DFT results

At the SevenNet-0 (machine-learned potential) level, BrF2Rb (space group #194) (+2% biaxial strain in the (0001) plane, other dimensions held) (remark: without LO-TO splitting) shows a top zone-centre optical mode of 423 cm⁻¹.

At the rVV10 level, N (space group C2221) (at 3 GPa) (remark: without LO-TO splitting) shows a top zone-centre optical mode of 2324 cm⁻¹. Experiment gives N2 (Pa-3) at ambient pressure a highest zone-centre phonon of 2328 cm⁻¹ (Raman).

According to DFT (PBEsol), AlCdPS (space group #160) (remark: without LO-TO splitting) has a top zone-centre optical mode of 420 cm⁻¹.

At the DFT (r2SCAN) level, LuO3Y (space group #62) (+4.5% biaxial strain in the (001) plane, other dimensions held) (remark: without LO-TO splitting) shows a top zone-centre optical mode of 592 cm⁻¹.

According to PET-OMat-S (machine-learned potential), rutile titanium(IV) oxide (space group #136) (at 2.5 GPa) (remark: without LO-TO splitting) has a top zone-centre optical mode of 782 cm⁻¹. When TiO2 (rutile, P42/mnm) at ambient pressure is measured, the highest zone-centre phonon is 826 cm⁻¹ (B2g, highest Raman-active mode).

According to DFT (PBEsol), Co2P2Rb (space group #139) (on the lattice of CsCo2P2) (remark: without LO-TO splitting) has a top zone-centre optical mode of 393 cm⁻¹.

At the DFT (r2SCAN) level, GeMgO8P2 (space group #12) (+2% uniaxial strain along [001], other dimensions held) (remark: without LO-TO splitting) shows a top zone-centre optical mode of 1243 cm⁻¹.

According to HSE06+D3(BJ), indium(II) sulfide (space group #12) (remark: without LO-TO splitting) has a top zone-centre optical mode of 323 cm⁻¹. In the lab, InS (Pnnm) shows a highest zone-centre phonon of 317.6 cm⁻¹ (single crystal, 300 K, Raman scattering).

At the MACE-MPA-0 (machine-learned potential) level, AlCo3Ge2 (space group #191) (remark: without LO-TO splitting) shows a top zone-centre optical mode of 333 cm⁻¹.

According to DFT (PBEsol), Ti3RuCN3 (space group P4mm) (remark: without LO-TO splitting) has a top zone-centre optical mode of 722 cm⁻¹.

According to SevenNet-0 (machine-learned potential), AlAsO4 (space group Cmmm) (remark: without LO-TO splitting) has a top zone-centre optical mode of 839 cm⁻¹.

According to SevenNet-l3i5 (machine-learned potential), RbCdInI6 (space group P312) (remark: without LO-TO splitting) has a top zone-centre optical mode of 124 cm⁻¹.

According to HSEsol, Ba2IrO3 (space group #71) (remark: without LO-TO splitting) has a top zone-centre optical mode of 746 cm⁻¹.

According to HSE06+D3, CaMgVI6 (space group P312) (+1% biaxial strain in the (0001) plane) (remark: without LO-TO splitting) has a top zone-centre optical mode of 223 cm⁻¹.

At the hybrid DFT (HSE06) level, Ag2BaS3SeSi (space group #1) (remark: doubtful; without LO-TO splitting) shows a top zone-centre optical mode of 522 cm⁻¹.

At the PET-OMAD-S (machine-learned potential) level, BeMg4S4Te (space group #160) (remark: without LO-TO splitting) shows a top zone-centre optical mode of 577 cm⁻¹.

At the PET-MAD-S 1.6 (machine-learned potential) level, CsF6KTi (space group #149) (remark: without LO-TO splitting) shows a top zone-centre optical mode of 571 cm⁻¹.

At the DFT (PBEsol) level, LiLa2NbO6 (space group P21/c) (remark: without LO-TO splitting) shows a top zone-centre optical mode of 706 cm⁻¹.

At the r²SCAN+D3(BJ)-ATM level, CuNaSe (space group #63) (at 8 GPa) (remark: without LO-TO splitting) shows a top zone-centre optical mode of 332 cm⁻¹.

According to PBEsol+D3(BJ)-ATM, CsRbTe (space group #129) (+1.5% biaxial strain in the (001) plane) (remark: without LO-TO splitting) has a top zone-centre optical mode of 90 cm⁻¹.

According to DFT (r2SCAN), AgNiZn2 (space group P4/mmm) (remark: without LO-TO splitting) has a top zone-centre optical mode of 220 cm⁻¹.

At the DFT (PBEsol) level, Al2SrTe4 (space group #66) (remark: without LO-TO splitting) shows a top zone-centre optical mode of 353 cm⁻¹.

At the SOGGA level, SrSi2-type barium silicide (-1.2% biaxial strain in the (001) plane) (remark: without LO-TO splitting) shows a top zone-centre optical mode of 393 cm⁻¹. Experimentally, BaSi2 (orthorhombic, Pnma) has a highest zone-centre phonon of 486 cm⁻¹ (film, Raman microscopy).

At the hybrid DFT (HSE06) level, cubic tin(IV) oxide (space group #205) (+1% uniaxial strain along [111]) (remark: without LO-TO splitting) shows a top zone-centre optical mode of 666 cm⁻¹. In experiments on unstrained SnO2 (rutile, P42/mnm), the highest zone-centre phonon is 776 cm⁻¹ (B2g Raman).